Computed values

CHGNet 0.3.0 (machine-learned potential) run on CoNi2Sn6 [I4/mmm], -1.6% biaxial strain in the (001) plane finished: volume = 20.0 Å³/atom
MACE-MPA-0 (machine-learned potential) run on tetragonal ordered Sr₀.₅Ba₀.₅ZrO₃ [P4/mmm, #123] finished: volume = 15.1 Å³/atom
DFT (PBEsol) run on orthorhombic HfO₂ [Pca2₁, #29], -1.2% isotropic strain within the (001) plane finished: volume = 10.7 Å³/atom [measured: unstrained HfO2 (P21/c): volume 11.53 Å³/atom (diffraction)]
DFT (PBE) run on orthorhombic BiTaO₄ [Cmmm, #65] finished: volume = 14.5 Å³/atom [measured: BiTaO4 (Pnna): volume 13.72 Å³/atom (diffraction)]
DFT (LDA) run on InGaN2 [P3m1], -1.5% biaxial strain in the (0001) plane finished: volume = 12.8 Å³/atom
PBE+D3(BJ) run on hexagonal WHfS₃Te [P6̄m2, #187] finished: volume = 20.3 Å³/atom
DFT (PBEsol) run on monoclinic YScIn₂N₄ [P2/m, #10] finished: volume = 12.6 Å³/atom
DFT (PBE) run on monoclinic Co₄B₃ [C2/c, #15], ε_[001] = -0.5%, uniaxial finished: volume = 8.3 Å³/atom
DFT (PBE) run on tetragonal ordered Sc₀.₅In₀.₅N [P4/mmm, #123] finished: volume = 12.3 Å³/atom
DFT (PBEsol) run on tetragonal ordered Mg₀.₅Zn₀.₅O [I4₁/amd, #141], ε_[100] = +1%, uniaxial finished: volume = 9.6 Å³/atom
DFT (r2SCAN) run on trigonal Zr₂HfO₆ [P3̄m1, #164] finished: volume = 10.9 Å³/atom
DFT (LDA) run on CaF2-type CoSi₂ finished: volume = 12.2 Å³/atom [measured: volume 12.87 Å³/atom (diffraction)]